Formula, Symmetry, Case, Functional, Remark, Result, lab value
marcasite-type RuAs2, Pnnm, -, DFT (PBE), -, calculated Eg^dir 0.778 eV, -
orthorhombic NiGe, -, ε_biax = +1.5% in the (001) plane, AM05, -, calculated band gap Eg 0.0 eV, -
FeTiBi2O6, #38, ε_biax = -4.5% in the (001) plane, DFT (PBE), -, lattice constant a 6.838 Å; cell parameter along the b axis 6.044 Å; c 7.398 Å; mass density 6.710 g/cc; mean NN distance 1.930 Å; smallest first-neighbour distance of titanium 1.808 Å, -
TiZr2HfN4, #99, -, LAK, -, electronic density of states near the Fermi level (within about 0.2 eV) 0.367 states/eV per atom, -
TaSiC2, P3m1, -, r2SCAN meta-GGA, -, electronic density of states near the Fermi level (within about 0.4 eV) 0.167 states/eV per atom, -
NbOSe, -, nanosheet, revPBE, -, electronic density of states near the Fermi level (within about 0.2 eV) 1.171 states/eV per atom, -
monoclinic ZrLi2O3, #15, -, DFT (PBEsol), -, lattice constant a 5.332 Å; cell parameter along the b axis 9.021 Å; c 5.366 Å; mass density 4.239 g/cc; mean NN distance 2.077 Å; angle between the a and c axes of the conventional cell 111.6 °, "a = 5.427, b = 9.031, c = 5.423 Å (powder X-ray diffraction, on the paper's own axes), density = 4.15 g/cm³"
ZnGaAlO4, Imma, +1% biaxial strain in the (001) plane, DFT (PBEsol), -, strain energy 1.416 meV atom⁻¹; half-trace of the in-plane stress tensor (compression negative) 2.459 GPa, -
A15 GaV3, -, antiferromagnetic order between adjacent (111) planes, DFT (PBEsol), -, electronic density of states near the Fermi level (within about 0.2 eV) 1.855 states/eV per atom; largest atomic spin magnetic moment 0.000 Bohr magnetons; total energy referenced to the ferromagnetically initialised calculation 0.00 meV per V atom, -
Ta2SnMgO8, #38, ε_biax = +0.5% in the (010) plane, PET-OMat-S (machine-learned potential), -, atomic volume 14 Å^3/atom, -
3C-SiC, #216, ε_biax = -2% in the (001) plane, DFT (PBE), -, mass density 3.258 g/cc; mean NN distance 1.880 Å; smallest first-neighbour distance of carbon 1.880 Å; distance from C to its farthest first-shell neighbor 1.880 Å; strain perpendicular to the (001) plane 1.300 %, "unstrained SiC (β (3C), F-43m): density = 3.21 g/cm³ (293 K)"
cubic perovskite CaCsF3, #221, -, r2SCAN meta-GGA, without LO-TO splitting, highest phonon wavenumber at q = 0 (without LO–TO splitting) 370 cm-1, -
MgNiO2, P3m1, on the lattice of FeNiO2, DFT (PBE), doubtful, net magnetic moment μ 0.5 μB/atom, -
ReMo3S5Se3, #6, -, PBE+D3(BJ), -, smallest first-neighbour distance of selenium 2.519 Å; distance from Se to its farthest first-shell neighbor 2.546 Å, -
Al, Fm-3m, -, DFT (PBEsol), -, D(EF) 0.415 states/eV per atom; mean Fermi velocity ⟨vF⟩ 14.28 10⁵ m/s, -
AsVSe4, #187, at the lattice parameters of SbVSe4, PBE+D3(BJ), -, mean NN distance 2.609 Å; mean distance d_avg of the 6 nearest atoms from the As site 2.683 Å, -
VNbTaN3, #156, -, PET-MAD-S 1.6 (machine-learned potential), -, atomic volume 10 Å^3/atom, -
NbTiN2, #123, at the lattice parameters of ZrNbN2, DFT (PBEsol), -, mean NN distance 2.231 Å; mean distance d_avg of the 6 nearest atoms from the Ti site 2.233 Å, -
AlInN2, #156, pressurized to 1.5 GPa, GW (G0W0@PBE), -, calculated Eg^dir 1.757 eV, "Al0.5In0.5N (alloy, wurtzite, P63mc): optical gap = 2.56 eV (film, sputtered on sapphire, degenerate n-type 10^20-10^21 cm-3, Burstein-Moss shifted)"
wurtzite HgSe, -, -, PET-OMAD-S (machine-learned potential), -, incompressibility 49 GPa, "HgSe (zincblende, F-43m): bulk modulus = 51.7 GPa"
coloradoite (HgTe), -, -, SevenNet-0 (machine-learned potential), -, atomic volume 37 Å^3/atom, volume = 33.50 Å³/atom (diffraction)
LaLuO3, P3m1, at 16 GPa, GW (G0W0@PBE), doubtful: the result may have an error that comes from the set-up or the analysis, calculated band gap Eg 4.1 eV, "LaLuO3 (Pnma): optical gap = 5.6 eV (at an unstated temperature, on a single crystal)"
GeSi2O6, #21, uniaxial [001] strain of -0.5%, DFT-LDA, doubtful, hole conductivity effective mass (directional harmonic mean) 2.669 m_e, -
stage-2 lithiated graphite (LiC12), -, uniaxial [1-100] strain of +2.4%, PBE+D3(BJ), -, electronic density of states near the Fermi level (within about 0.4 eV) 0.130 states/eV per atom; strain energy 14.17 meV atom⁻¹; uniaxial normal stress (compression negative) 21.89 GPa, -
In4Te2SeS, #156, -, r²SCAN+D3(BJ), -, atomic volume 32 Å^3/atom, -
Ni3Ru3Sc2C2, #115, ε_biax = -1% in the (001) plane, r2SCAN meta-GGA, -, electronic density of states near the Fermi level (within about 0.2 eV) 0.608 states/eV per atom; strain energy 3.088 meV atom⁻¹; half-trace of the in-plane stress tensor (compression negative) -4.073 GPa, -
HgCd3STe3, #25, at the lattice parameters of Zn3HgSTe3, DFT (PBE), -, calculated band gap Eg 0.4 eV, -
HgCaMg2O4, #160, pressurized to 15 GPa, PBE+D3(BJ), doubtful, hole conductivity effective mass (directional harmonic mean) 2.027 m_e, -
Mo3ReS6Se2, Cm, -1.5% biaxial strain in the (100) plane, PBE+D3(BJ), -, atomic volume 17 Å^3/atom, -
BaCaYSbO6, F-43m, -, HSE06@PBE, -, calculated band gap Eg 5.2 eV, -
Hf3S4Se2, #164, "P-3m1 ordering, 33% unlike pairs", optB86b-vdW, -, conduction-band effective mass 0.55 m_e, -
cubic GeTe, #225, -, MS2, -, atomic volume 25 Å^3/atom, volume = 27.27 Å³/atom (diffraction)